[r2SCAN] Ti₂MgO₅ (C2/c, No. 15): net moment = 0.00 μB/atom
[r2SCAN+rVV10] Sc₂N (Fd3̄m, No. 227): net moment = 0.00 μB/atom
[PBEsol] BiY₂O₂ (I4/mmm, No. 139): shear modulus = 38 GPa, Young's modulus = 97 GPa
[AMSET, without screening, in r2SCAN with spin-orbit coupling] MgAg₂SiTe₄ (I4̄, No. 82), temperature: 600, carriers: electrons, doping: 19: mobility of electrons at 600 K by AMSET = 64 cm²/(V s), Seebeck coefficient with 10¹⁹ electrons per cm³ at 600 K by AMSET = -300 μV/K
[r2SCAN] Al₄InCuS₈ (F4̄3m, No. 216): net moment = 0.00 μB/atom
[r2SCAN] ZrBa₄O₆ (R3̄c, No. 167): energy of formation = -3.11 eV/atom
[r2SCAN+rVV10] As₂Te₂Se (R3̄m, No. 166), (0001)-oriented surface: surface energy = 0.18 J/m2
[r2SCAN] Ga₂MnO₄ (Imma, No. 74): volume = 10.6 Å³/atom
[r2SCAN0] Hf₂Cs₂O₅ (C2/m, No. 12): static permittivity = 11.7
[a fit to the RPA's screening (on r2SCAN's bands)] ordered CuAlSe₀.₅S₁.₅ (C2, No. 5): inverse range of the screening = 1.27 Å⁻¹
[Boltzmann equation in r2SCAN+U, with Mn's mass set to 24.3] Mn₃Mg₈O₁₁ (R3̄m, No. 166), temperature: 300, mass of: Mn, mass: 24.3: mean width of the phonons, as a share of their frequency, at 300 K by the Boltzmann equation in r2SCAN+U, with one element's mass changed = 1.08 %, share of the heat-carrying phonons' scattering that is by four-phonon collisions at 300 K by the Boltzmann equation in r2SCAN+U, with one element's mass changed = 13.3 %, free path beyond which half of the heat is carried at 300 K by the Boltzmann equation in r2SCAN+U, with one element's mass changed = 17.1 nm
[HSE06+D3] In₈Se (I4/mmm, No. 139): net moment = 0.00 μB/atom
[HSE06+D3] ilmenite-type LiAsO₃ (R3̄, No. 148): volume = 9.1 Å³/atom; vs expt.: volume 9.48 Å³/atom (diffraction)
[r2SCAN] antiperovskite InNd₃C: density = 6.87 g/cm³, energy above competing phases = -36 meV/atom, states at Fermi level = 0.31 per eV per atom
[r2SCAN, from the optical spectrum] L21 AlAu₂Sc: plasma energy of the free electrons = 6.25 eV
[Eliashberg theory (on r2SCAN's linear response, with PBEsol's spin-orbit correction)] SnInO₂ (R3̄m, No. 166): coherence length without defects in r2SCAN, with any correction for spin-orbit coupling = 694 nm, product of λ and the phonons' mean square energy in r2SCAN, with any correction for spin-orbit coupling = 194 meV², logarithmic mean energy of the phonons that couple in r2SCAN, with any correction for spin-orbit coupling = 10.4 meV